Computed values

When C16H10HgN4O2 in P-1 is calculated with r2SCAN+D3(BJ), the lattice constant a is 4.577 Å, the lattice constant b is 7.325 Å, the lattice constant c is 10.73 Å, the density is 2.418 g/cm³, the mean distance to the nearest neighbour is 1.197 Å and the shortest distance from C to its first shell of neighbours is 1.082 Å. Experiment gives C16H10HgN4O2 (P-1) a = 4.555, b = 7.537, c = 10.635 Å (single crystal, 85 K, single-crystal X-ray diffraction, on the paper's own axes). We ran r²SCAN on Nb3Si5C8 in P3m1 (under an applied pressure of 9 GPa) and found that its lattice constant a is 3.140 Å, its lattice constant c is 21.30 Å, its density is 4.703 g/cm³, its mean distance to the nearest neighbour is 1.911 Å, its shortest distance from Si to its first shell of neighbours is 1.853 Å and its longest distance from Si to its first shell of neighbours is 1.922 Å. When PbZrO3 in P2_1/m (-2.4% strain applied along the [010] axis) is calculated with HSE, the lattice constant a is 5.612 Å, the lattice constant b is 3.397 Å, the lattice constant c is 7.272 Å, the density is 8.355 g/cm³, the mean distance to the nearest neighbour is 2.127 Å and the shortest distance from Pb to its first shell of neighbours is 2.231 Å. Experimentally, unstrained PbZrO3 (Pbam) has a density of 8.3 g/cm³. We ran HSE on wolframite-type NiWO4 and found that its lattice constant a is 4.618 Å, its lattice constant b is 5.676 Å, its lattice constant c is 4.916 Å, its density is 7.902 g/cm³, its mean distance to the nearest neighbour is 1.874 Å and its β of the conventional cell is 89.93 °. Experiment gives it a = 4.599, b = 5.664, c = 4.91 Å (powder X-ray diffraction, on the paper's own axes).